How well do first-principles methods describe NiTe2O5 (Pnma)?

Volume. Calculations give 14.27 Å³/atom with r²SCANh and 14.39 Å³/atom with r²SCAN+U. Experiment gives 14.20 Å³/atom (diffraction).

Néel temperature. Calculations give 18 K with r²SCAN+U. In the lab it is 30 K.

Density. Calculations give 5.68 g/cm³ with r²SCAN+U and 5.73 g/cm³ with r²SCANh. In the lab it is 5.71 g/cm³ (single crystal).